crystal & space group & case & experiment & method & remark & result \\
\hline
RhSi & P2$_{1}$/c & -2.4% uniaxial strain parallel to [001] & - & GGA-PBEsol & doubtful: the average over energy may be far from the value at the Fermi level itself, and can even change the other way & density of states within about 0.2 eV of the Fermi energy 0.079 states/eV per atom \\
InOBr & Pmmn & +3% uniaxial strain along [010] & - & PET-OMat-S+D3(BJ) (machine-learned potential) & - & minimum optical phonon frequency ω$_{min}$ at the Γ point (imaginary modes negative) 51.04 1/cm \\
6H-SiC & P63mc & - & bulk modulus 226 GPa (6H polytype, single crystal, 300 K, single-crystal XRD in diamond anvil cell) & revPBE & - & bulk modulus B 210 GPa \\
LaCuOSe & P4/nmm & +2% uniaxial strain parallel to [100] & - & GGA-PBEsol & without LO-TO splitting & maximum zone-center phonon frequency (no LO-TO splitting) 429 1/cm \\
HfTiO4 & I-4m2 & - & - & PET-OMAD-S (machine-learned potential) & without LO-TO splitting & maximum zone-center phonon frequency (no LO-TO splitting) 672 1/cm \\
Gd$_{2}$AuSn$_{4}$ & P-4m2 & - & - & PW91 & - & magnetization M 2.04 μB/atom \\
CoZnAsBr & R3m & -2.4% (0001) biaxial strain & - & PET-MAD-S 1.6 (machine-learned potential) & - & total energy per atom referenced to zero strain 5.976 meV/atom; half-trace of the in-plane stress tensor (compression negative) -1.893 GPa \\
Mg$_{2}$GaAl$_{3}$O$_{8}$ & Cm & - & - & PBEsol+D3 & doubtful: it includes the strain energy of another functional's geometry & ΔH$_{f}$ -2.76 eV per atom \\
ordered Ta$_{0.5}$Nb$_{0.5}$P & P-6m2 & +2.25% (0001) biaxial strain & - & GGA-PBEsol & - & (0001) out-of-plane strain -1.618 % \\
Hf$_{5}$Al$_{2}$C$_{3}$ & R-3m & -1.2% uniaxial strain parallel to [11-20] & - & PET-OMAD-S (machine-learned potential) & - & total energy per atom referenced to zero strain 1.762 meV/atom; uniaxial stress σ (positive in tension) -3.022 GPa \\
Si$_{5}$C$_{3}$ & Pm & +2% uniaxial strain parallel to [100] & - & rSCAN & - & density of states within about 0.2 eV of the Fermi energy 0.129 states/eV per atom \\
AgCu4NiSn2 & Pm & +1.6% biaxial strain in the (010) plane & - & GGA-PBEsol & - & density of states within about 0.2 eV of the Fermi energy 0.344 states/eV per atom; total energy per atom referenced to zero strain 3.151 meV/atom; half-trace of the in-plane stress tensor (compression negative) 2.378 GPa \\